Calculated properties

compound & symmetry & case & observed & theory & remark & top zone-centre optical mode [1/cm] \\
\hline
ordered Si0.5Ge0.5 & Pmm2 & under biaxial strain of +0.8% in the (001) plane & Si0.5Ge0.5 (diamond-type random alloy, Fd-3m): highest zone-centre phonon = 490 cm⁻¹ (film, 300 K, Raman scattering) & Tersoff (force field) & without LO-TO splitting & 497 \\
ZnTaNbO6 & P42nm & - & - & PET-OMat-S (machine-learned potential) & without LO-TO splitting & 838 \\
LaFeSi & P4/nmm & -0.5% uniaxial strain along [110] & - & MACE-MPA-0 (machine-learned potential) & without LO-TO splitting & 345 \\
germanium telluride & - & 2D form, biaxial strain ε∥ = +0.5% & - & GGA-PBEsol & without LO-TO splitting & 197 \\
NaScSn2O6 (sodium scandium tin oxide) & C2/m & - & - & MACE-MPA-0 (machine-learned potential) & without LO-TO splitting & 709 \\
AuAsF4 & Cmmm & - & - & PET-MAD-S 1.6 (machine-learned potential) & without LO-TO splitting & 438 \\
Ni2CN & P4/mmm & - & - & r²SCAN & without LO-TO splitting & 319 \\
BaSnTi2O6 & Amm2 & - & - & GGA-PBEsol & without LO-TO splitting & 679 \\
intermetallic Ag2In3 & P-3m1 & - & - & PET-OMat-S (machine-learned potential) & without LO-TO splitting & 145 \\
ordered HgS0.5Te0.5 & P3m1 & under biaxial strain of +1% in the (0001) plane & - & GGA-PBEsol & without LO-TO splitting & 233 \\
molybdenum mononitride & P-6m2 & in the NbN lattice & - & GGA-PBE & without LO-TO splitting & 423 \\
Cu2TeBr2 & Pmmm & - & - & LDA & without LO-TO splitting & 238 \\